When Sr2Gd2Ge2O (I4/mmm) is calculated with DFT-r2SCAN, the field gradient Vzz (O) is 2.37 ×10²¹ V/m², the field gradient's asymmetry (O) is 0.00, the quadrupole coupling size (O) is 1.47 MHz and the highest NQR line (O) is 0.440 MHz.
When Rb₂Sn₃Cl₈ (C2/m, #12) is calculated with r2SCAN+rVV10, the energy above hull is 82 meV/atom, the cohesive energy is 3.24 eV/atom, the density is 3.17 g/cm³ and the formation energy with spin-orbit coupling is -1.502 eV/atom.
When TaNiPt₄ (Cmmm, #65) is calculated with DFT-r2SCAN, the permittivity at 633 nm (ε1) is -6.0 and the permittivity at 633 nm (ε2) is 37.
We ran r2SCAN+U on Ba2Mn3O8 (C2/m) and found that its elastic constant (C11) is 183 GPa, its elastic constant (C12) is 67.2 GPa, its elastic constant (C13) is 102 GPa, its elastic constant (C22) is 195 GPa, its elastic constant (C23) is 91.7 GPa and its elastic constant (C33) is 203 GPa.
We ran r2SCAN+rVV10 on CsRb3W2S8 (P-3m1) and found that its energy above hull is 104 meV/atom, its cohesive energy is 4.27 eV/atom, its density is 3.36 g/cm³ and its formation energy with spin-orbit coupling is -1.068 eV/atom.
We ran r2SCAN+rVV10 on TlHg₆Se₄Br₅ (I4/m, #87) and found that its nearest neighbours (Hg–Se) is 2.52 Å, its nearest neighbours (Hg–Br) is 2.87 Å and its nearest neighbours (Tl–Br) is 3.38 Å.
We ran DFT-r2SCAN on Mg₉AgIn₂ (P4/mmm, #123) and found that its nearest neighbours (Mg–Ag) is 3.04 Å, its nearest neighbours (Mg–Mg) is 3.04 Å and its nearest neighbours (Mg–In) is 3.12 Å.
We ran DFT-r2SCAN on double perovskite Sr₂ZnOsO₆ and found that its energy of formation is -2.15 eV per atom.
We ran r2SCAN+U on VSiF₆ (R3̄, #148) and found that its bulk over shear modulus is 0.94, its longitudinal sound speed is 4.84 km/s, its transverse sound speed is 3.21 km/s, its mean sound speed is 3.51 km/s, its Debye temperature is 463 K and its minimum lattice thermal conductivity is 1.2 W/(m K).
In experiments on Sm(SO4)(OH) (P21/c), the volume is 11.08 Å³/atom (100 K, diffraction). We ran DFT-r2SCAN on Sm(SO₄)(OH) (samarium hydroxide sulfate) (P2₁/c, #14) and found that its volume is 11.1 Å³ per atom.
We ran r2SCAN+rVV10 on C2H12N2O16S3U2 (P1) and found that its effective density of valence states at 300 K is 9.5e+20 per cm³ and its distance to the next valence band is 0.03 eV.
When RhNbO₄ (P2/c, #13) is calculated with DFT-r2SCAN, the volume is 11.0 Å³ per atom.
When GaCrSbO₆ (P4₂nm, #102) is calculated with r2SCAN+U, the volume is 10.3 Å³ per atom.
When Ti₅Ga₂Te₂ (Cmce, #64) is calculated with DFT-r2SCAN, the electrons per atom (filled shells, Te 5s) is 1.7, the band centre from the Fermi level (filled shells, Te 5s) is -12.89 eV, the electrons per atom (filled shells, Te 5p) is 4.4 and the band centre from the Fermi level (filled shells, Te 5p) is -4.65 eV.
When Ba₂TaN₃ (Cmce, #64) is calculated with r2SCAN+SOC, the valence spin splitting is 0.00 meV, the valence spin splitting coefficient α is 0.00 eV Å, the conduction spin splitting is 0.00 meV and the conduction spin splitting coefficient α is 0.00 eV Å.
When Mg₂Ru₂Ge (P4/mbm, #127) is calculated with DFT-r2SCAN, the electrons per atom (filled shells, Ru 4d) is 7.8, the band centre from the Fermi level (filled shells, Ru 4d) is -2.21 eV, the electrons per atom (filled shells, Ge 4s) is 1.4, the band centre from the Fermi level (filled shells, Ge 4s) is -9.31 eV, the electrons per atom (filled shells, Ge 4p) is 3.0 and the band centre from the Fermi level (filled shells, Ge 4p) is -3.69 eV.
When MnRh₁₄Ir (P4/mmm, #123) is calculated with DFT-r2SCAN, the mean Bader charge (Mn) is 0.91 e, the mean Bader charge (Rh) is -0.05 e and the mean Bader charge (Ir) is -0.18 e.
We ran r2SCAN+rVV10 on C₁₉H₁₆FeOS (P1, #1) and found that its electron mass (at 2° from a) is 4.3 m_e and its electron mass (at 11° from the normal to the ab plane) is 6.8 m_e.
When TaNb₂Si₆ (C222, #21) is calculated with DFT-r2SCAN, the states at the Fermi level per eV per atom of its element (Ta 5d) is 0.67, the states at the Fermi level per eV per atom of its element (Nb 4d) is 0.72 and the states at the Fermi level per eV per atom of its element (Si 3p) is 0.11.
When ScNiIrAl (F-43m) is calculated with DFT-r2SCAN, the sizes of spin moments (with spin-orbit coupling, Ni) is 0.32 μB and the net spin moment (with spin-orbit coupling) is 0.36 μB per formula unit.
When Ca3Mg7Ga4 (C2/m) is calculated with DFT-r2SCAN, the elastic constant (C46) is 1.5 GPa.
When Ba₃Pd₂₀O₄₀ (Cm, #8) is calculated with DFT-r2SCAN, the mean Bader charge (Ba) is 1.70 e, the mean Bader charge (Pd) is 1.45 e and the mean Bader charge (O) is -0.85 e.
We ran r2SCAN+rVV10 shifted to the HSE06 gap on Rb₂CdPaSe₄ (P2/m, #10) and found that its theoretical onset above band gap is 0.19 eV, its onset of direct absorption at 10 per μm is 4.11 eV, its direct absorption at 589 nm is 0.00 per μm and its efficiency of an ideal solar cell 0.5 μm thick by direct absorption is 11.1 %.
We ran r2SCAN+rVV10 shifted to the HSE06 gap on Tl₆TeS₂ (P31m, #157) and found that its theoretical onset above band gap is 0.20 eV, its onset of direct absorption at 10 per μm is 1.77 eV, its direct absorption at 589 nm is 34 per μm and its efficiency of an ideal solar cell 0.5 μm thick by direct absorption is 26.6 %.